First-principles data

Compound; Symmetry; Case; experimental value; Method; Remark; Result
Ga1 N3 Sc1 Y1; P3m1, No. 156; uniaxial strain ε = +0.5% along [11̄00]; -; DFT (r2SCAN); -; strain averaged over the two transverse directions -0.169 %
Sc5YN6; P2/m; -; -; PET-OMAD-S (machine-learned potential); -; bulk elastic modulus 193 GPa
Au2ZnSb; R3m; -; -; WC; -; calculated electronic band gap 0.00 eV
SnSe (tin selenide); Fmm2, No. 42; pressurized to 3 GPa; SnSe (Fm-3m) at ambient pressure: volume = 27.27 Å³/atom (diffraction); rVV10; -; atomic volume 27.6 Å3/atom
Cu10 In1 Sn1; C2/m, No. 12; biaxial ε_∥ = -1.6%, (010) plane; -; PET-MAD-S 1.6 (machine-learned potential); without LO-TO splitting; ω_max(Γ) 239 cm^-1
Hf2 Pt1 S5 Se1; P3m1, No. 156; uniaxial strain ε = +2% along [11̄00]; -; rVV10; -; atomic volume 22.3 Å3/atom
Ag3 Cu1 Ti2; P6̄m2, No. 187; biaxial ε_∥ = +0.75%, (112̄0) plane; -; SevenNet-l3i5 (machine-learned potential); -; "E_strain 0.812 meV atom⁻¹; ⟨σ_∥⟩ (tension positive) 1.039 GPa"
Al3 Ga3 In1 P4 Sb3; Cm, No. 8; biaxial ε_∥ = +3%, (001) plane; -; hybrid DFT (HSE06); -; "lattice parameter along the a axis 14.10 Å; b-axis lattice constant 4.223 Å; c lattice constant 11.99 Å; volumetric mass density 4.174 g/cm³; mean distance to the closest neighbouring atom 2.470 Å; minimum first-shell coordination distance d_min of Ga 2.402 Å"
Al2 As1 Ga2 Sb3; Pmm2, No. 25; -; -; DFT (PBEsol); -; lowest ω_opt(Γ) (< 0 if imaginary) 48.55 cm^-1
As4 Cd2 Si1 Sn1; I4̄2m, No. 121; uniaxial strain ε = +3.6% along [100]; -; DFT (r2SCAN); -; "DOS near E_F (about ±0.2 eV) 0.052 states/eV per atom; E_strain 5.096 meV atom⁻¹; uniaxial tensile stress (negative in compression) 1.805 GPa"
Hf2 N6 Nb1 Ti3; P3̄m1, No. 164; -; -; PET-MAD-S 1.6 (machine-learned potential); -; atomic volume 10.5 Å3/atom
Hg1 I1 O2 P1; P2₁/m, No. 11; -; -; r2SCAN+D3(BJ); -; atomic volume 20.5 Å3/atom
Hf2Sn; I4/mcm; -; -; MACE-MPA-0 (machine-learned potential); -; atomic volume 21.9 Å3/atom
15R-SiC; R3m; at 20 GPa; SiC (P3m1) at ambient pressure: volume = 10.34 Å³/atom (diffraction); DFT (PBEsol); -; atomic volume 9.6 Å3/atom
Ca3 Ga1 O1; Pm3̄m, No. 221; -; -; DFT (r2SCAN); -; "lattice parameter along the a axis 4.774 Å; volumetric mass density 3.144 g/cm³; mean distance to the closest neighbouring atom 2.585 Å; minimum first-shell coordination distance d_min of Ga 3.376 Å; maximum first-shell bond length around gallium 3.376 Å"
Ti6Ga2C; P4/mmm; +1% uniaxial strain along [001]; -; PET-MAD-S 1.6 (machine-learned potential); without LO-TO splitting; ω_max(Γ) 727 cm^-1